Calculated properties

compound & symmetry & system & experiment & theory & remark & result \\
\hline
alpha-bismuth niobate & - & Ge incorporated on the Bi sublattice, 1-in-8 replacement & - & DFT (PBEsol) & - & net spin magnetisation per cell 1 μB; maximum local spin moment 0.117 μB \\
Zr2TiN3 & P2/m & neutral Ti vacancy, 24-atom cell, from the pure elements & - & MACE-MPA-0 (machine-learned potential) & - & defect formation energy 2.7 eV \\
titanium(II) sulfide & P-6m2, no. 187 & (11-20) slab, t_film = 4.9 Å & - & DFT (PBE) & - & specific surface energy 1.5 J/m^2 \\
Na2O & Fm-3m & - & - & DFT-LDA & - & computed band-gap energy 2.2 eV \\
MoSn2 & P6_222, no. 180 & - & - & r²SCAN+rVV10 & - & computed band-gap energy 0.4 eV \\
Cu2InGaO4 & P-3m1, no. 164 & (10-10) slab, t_film = 5.4 Å & - & DFT (PBEsol) & - & specific surface energy 0.6 J/m^2 \\
hafnium dioxide & Pca2_1, no. 29 & (100) slab, t_film = 10.5 Å & HfO2 (phase not stated): electron affinity 2.5 eV & DFT (PBEsol) & - & CBM depth below vacuum 3.0 eV \\
Si4C3Ge & Amm2, no. 38 & neutral antisite Ge on the C sublattice (site 2 of 2), 32-site supercell, all Δμ = 0 relative to the elemental phases & - & DFT (PBEsol) & - & defect formation energy 1.2 eV \\
CoPd & C2/m, no. 12 & - & - & MEAM (force field) & - & V/N 13 Å³ per atom \\
Cd2Hg2Mg3ZnSe8 & Cm, no. 8 & - & - & DFT-LDA & doubtful: it includes the strain energy of another functional's geometry & formation energy -0.7 eV per atom \\
cobalt monogermanide & Pm-3m, no. 221 & (110) slab, t_film = 8.2 Å & - & DFT (PBEsol) & - & mean density of states in a window of roughly ±0.2 eV centred on E_F 0.824 states/eV per atom; spin polarisation in the vicinity of the Fermi level 5.12 %; maximum local spin moment 0.329 μB \\
Ge4SSe3 & Pmc2_1, no. 26 & sheet, thickness of 2 layers & GeS0.25Se0.75 (alloy, Pnma): band gap 1.27 eV (nanostructure, diffuse reflectance) & rev-vdW-DF2 & - & computed band-gap energy 1.1 eV \\
thorium hexaboride & Pm-3m, no. 221 & - & a = 4.11 Å (cubic) & r2SCAN meta-GGA & - & cell length a 4.108 Å \\
aluminium oxide & R3m, no. 160 & P incorporated on the O sublattice (site 2 of 3), 1-in-21 replacement & - & DFT (PBEsol) & - & net spin magnetisation per cell 0.999 μB; maximum local spin moment 0.291 μB \\
Mg4HfTiO8 & P222_1, no. 17 & - & - & r2SCAN meta-GGA & - & computed widest DOS gap near the Fermi level E_F 4.081 eV; computed ε(lowest unoccupied) − ε(highest occupied) 4.081 eV \\
Na6CuAgO4 & R-3, no. 148 & - & - & PBE+U & - & computed band-gap energy 1.9 eV \\
TaNbP2 & P-6m2 & Ti substituting for Ta, 1 in 9 & - & DFT (PBEsol) & - & mean density of states in a window of roughly ±0.4 eV centred on E_F 0.295 states/eV per atom \\
Be6ZnCdO8 & Imm2, no. 44 & - & - & MACE-MPA-0+D3(BJ) (machine-learned potential) & - & V/N 9 Å³ per atom \\
Be2Mg3O5 & Imm2, no. 44 & - & - & MACE-MPA-0+D3(BJ) (machine-learned potential) & - & bulk elastic modulus 122 GPa \\
Mg4Ag5Cd & P4/mmm, no. 123 & (110) slab, t_film = 7.1 Å & - & r²SCAN+rVV10 & - & mean density of states in a window of roughly ±0.2 eV centred on E_F 0.342 states/eV per atom \\
FeAl2B6 & R-3m & - & - & SevenNet-0 (machine-learned potential) & - & G_VRH 63.52 GPa; isotropic Young's modulus in the Voigt–Reuss–Hill (VRH) scheme 173.9 GPa; second-order elastic constant C11 476.5 GPa; second-order elastic constant C12 258.4 GPa; second-order elastic constant C13 80.80 GPa; second-order elastic constant C33 312.3 GPa \\
SnPbSTe & Cm, no. 8 & (010) slab, t_film = 4.4 Å & - & r2SCAN meta-GGA & - & CBM depth below vacuum 3.4 eV \\
rock-salt niobium(IV) carbide & - & (001) slab, t_film = 9.0 Å & NbC (Fm-3m): mean surface energy 2.35 J/m² & DFT-LDA & doubtful: it includes the strain energy of another functional's geometry & specific surface energy 1.9 J/m^2 \\
Hf2TiCN2 & P-3m1, no. 164 & (10-10) slab, t_film = 8.3 Å & - & MS2 & doubtful: it includes the strain energy of another functional's geometry & specific surface energy 3.0 J/m^2 \\